Computed values

GW (G0W0@PBEsol) run on cubic BaTiO3 [Pm-3m] finished: theoretical smallest direct gap = 3.255 eV; vs expt.: band gap 3.41 eV (thermal gap from high-temperature equilibrium conductivity (above 600 C), conductivity minimum vs PO2)
DFT-PBEsol run on GaAl7As4Sb4 [Cm, monoclinic], +3% biaxial strain in the (100) plane, other dimensions held (remark: doubtful: the gap is so narrow that the bands may be inverted) finished: hole effective mass (harmonic mean over directions) = 0.137 m0
PET-OMAD-S (machine-learned potential) run on cubic perovskite strontium titanate finished: Hill-averaged shear modulus GH = 112.2 GPa, Young's modulus E in the Hill approximation = 277.1 GPa, elastic stiffness coefficient c11 = 328.2 GPa, elastic stiffness coefficient c12 = 96.87 GPa, elastic stiffness coefficient c44 = 110.0 GPa; vs expt.: shear modulus 117 GPa (perovskite, isotropic aggregate), Young's modulus 267 GPa, C11 316 GPa (cubic perovskite), C12 102.7 GPa (single crystal, 300 K), C44 125 GPa (cubic perovskite, resonant ultrasound spectroscopy)
DFT-PBEsol run on cubic manganese(III) oxide, +0.75% uniaxial strain along [001] finished: mean atomic volume = 10 A^3/atom; vs expt.: unstrained Mn2O3 (Ia-3): volume 10.45 Å³/atom (diffraction)
GFN1-xTB (tight binding) run on SiGe [Cm, monoclinic], at 2 GPa finished: mean atomic volume = 23 A^3/atom
rev-vdW-DF2 run on InB2N3 [P3m1, trigonal] finished: mean atomic volume = 11 A^3/atom
PET-MAD-S 1.6 (machine-learned potential) run on RbScO2 [P6_3/mmc, hexagonal], -1.5% biaxial strain in the (0001) plane finished: mean atomic volume = 14 A^3/atom; vs expt.: unstrained RbScO2 (P63/mmc): volume 14.63 Å³/atom (diffraction)
HSE06@PBE run on CdZnS2 [R3m, rhombohedral] finished: theoretical smallest direct gap = 2.375 eV
DFT (LDA) run on SiC7 [P-43m, cubic] finished: conduction-band effective mass = 0.43 m0
DFT-PBEsol run on CsKSnCl6 [I-4m2, tetragonal] finished: unit-cell parameter a = 7.184 Å, cell parameter along the c axis = 10.16 Å, density = 3.188 g/cm^3, average distance from each atom to its closest neighbor = 2.702 Å
PET-OMat-S (machine-learned potential) run on Sb3O7F [Cmmm], -1% biaxial strain in the (010) plane finished: mean atomic volume = 12 A^3/atom
PBE+D3(BJ) run on Mg2AsI [R3m, rhombohedral] finished: formation energy per atom = -0.7 eV atom⁻¹